Mg3ZnO4 (P4/mmm) by GGA-PBE => bulk elastic modulus 155 GPa
ScLiSn (F-43m) by GGA-PBEsol => bulk elastic modulus 55 GPa
Sc3BAlN5 (Cm) by PET-OMAD-S (machine-learned potential) => bulk elastic modulus 181 GPa
GeC (P3m1) by GFN1-xTB (tight binding) => bulk elastic modulus 160 GPa
NaFeSn (P63/mmc) by SevenNet-0 (machine-learned potential) (remark: not the ground state) => bulk elastic modulus 43 GPa
CuIn2Te4 (I-4) by MACE-MPA-0 (machine-learned potential) => bulk elastic modulus 22 GPa
rock-salt LaTe (Fm-3m) by r²SCAN => bulk elastic modulus 59 GPa [lab value: bulk modulus = 55 GPa]
Hf3Zr2CN4 (Immm) by MACE-MPA-0 (machine-learned potential) => bulk elastic modulus 278 GPa
InAlAsBi (Pmm2), at the lattice parameters of InAlAsSb by GGA-PBEsol => bulk elastic modulus 60 GPa
Fe (Fm-3m) by r²SCAN (remark: doubtful) => bulk elastic modulus 319 GPa [lab value: Fe (Im-3m): bulk modulus = 160 GPa (approximate)]
CoVO4 (Cmmm) by CHGNet 0.3.0 (machine-learned potential) => bulk elastic modulus 63 GPa
TiCo2Be (Fm-3m) by r²SCAN => bulk elastic modulus 208 GPa
L12 Ni3Ge by GGA-PBEsol => bulk elastic modulus 221 GPa
wurtzite InP by PET-OMat-S+D3(BJ) (machine-learned potential) => bulk elastic modulus 64 GPa [lab value: InP (F-43m): bulk modulus = 72.9 GPa]
Pd (Fm-3m) by GGA-PBE => bulk elastic modulus 171 GPa [lab value: bulk modulus = 195 GPa]
Sc4InN5 (C2/m) by PET-MAD-S 1.6 (machine-learned potential) => bulk elastic modulus 189 GPa